DFT results

Crystal, Space group, Case, Method, Remark, Result, observed
NbTaO5, Pm, +0.8% biaxial strain in the (001) plane, HSE06, -, calculated smallest direct gap 3.528 eV, -
Sn2Cd3SSe4, R3m, on the lattice of Cd3Zn2SSe4, TASK, -, calculated band gap 0.65 eV, -
Al2GeS, I-42d, at 4 GPa, r2SCAN, -, bulk modulus 86 GPa, -
h-boron nitride, -, -4.5% biaxial strain in the (0001) plane, LDA, -, volume 7.8 Å³/atom, unstrained BN (P63/mmc): volume 9.04 Å³/atom (diffraction)
Sb3As5O14, P-1, -, r2SCAN, -, hole mass (harmonic mean over directions) 1.639 m_e, -
BeAs2, C2/c, at 4 GPa, revTPSS, -, hole mass (harmonic mean over directions) 0.174 m_e, -
Ga4Sc2Hf, Immm, on the lattice of HfTi2Ga4, HSE06, -, density of states within about 0.2 eV of the Fermi level 0.614 states/eV per atom, -
Bi2Ca2SrBaO, I4mm, -, HSE06, -, mean electron mass 0.20 m_e, -
InC4Se2F2, P-1, -, SevenNet-l3i5 (machine-learned potential), doubtful: it includes the strain energy of another functional's geometry, energy of formation -0.28 eV/atom, -
Cd8SeTe7, Pmm2, on the lattice of Hg8SeTe7, LDA, -, hole mass (harmonic mean over directions) 0.097 m_e, -
Al3AgCuCo, I4/mmm, -, PET-OMat-S (machine-learned potential), -, bulk modulus 123 GPa, -
GaIn2As3, C2/m, at 3 GPa, HSE06, -, calculated band gap 0.00 eV, -